{"compound": "cubic potassium tantalum oxide", "system": "under uniaxial strain of +0.5% in the [110] direction", "method": "r2SCAN meta-GGA", "remark": "without LO-TO splitting", "highest zone-center phonon frequency [cm⁻¹]": 534, "experiment": "unstrained KTaO3 (Pm-3m): highest zone-centre phonon 543 cm⁻¹ (powder, 300 K, infrared reflectivity)"}
{"compound": "LiRh2Ge", "space_group": "Immm", "method": "r2SCAN meta-GGA", "volume [Å³ per atom]": 12.6}
{"compound": "tetragonal TaNi", "space_group": "No. 123", "method": "AM05", "calculated band gap [eV]": 0.00}
{"compound": "trigonal vanadium hemicarbide", "space_group": "No. 162", "method": "GGA-PBEsol", "density of states within about 0.2 eV of the Fermi level [states/eV per atom]": 0.533, "shear modulus (Hill average) [GPa]": 138.6, "Young's modulus (Hill average) [GPa]": 354.1, "elastic constant C11 [GPa]": 450.9, "elastic constant C12 [GPa]": 189.3, "elastic constant C13 [GPa]": 162.3}
{"compound": "monoclinic Cs2PuBrCl5", "space_group": "No. 8", "method": "HSE06 hybrid DFT", "remark": "doubtful: it includes the strain energy of another functional's geometry", "energy of mixing from Cs2PuCl6 and Cs2PuBr6 in the P-3m1 structure [meV/atom]": 1.812}
{"compound": "MgBi2HfO6", "space_group": "R3", "system": "+3% shear strain between [11-20] and [0001]", "method": "MS0", "energy relative to the unstrained cell [meV/atom]": 1.728, "shear stress [GPa]": 1.232}
{"compound": "MgZnO2", "space_group": "P-6m2", "method": "GGA-PBEsol", "calculated band gap [eV]": 1.21, "experiment": "Mg0.5Zn0.5O (alloy): band gap 4.5 eV (film, metastable solid solution)"}
{"compound": "monoclinic NaLiZnSeS", "space_group": "No. 8", "method": "r2SCAN meta-GGA", "mean electronic relative permittivity": 4.684, "long-wavelength refractive index (mean over directions)": 2.164}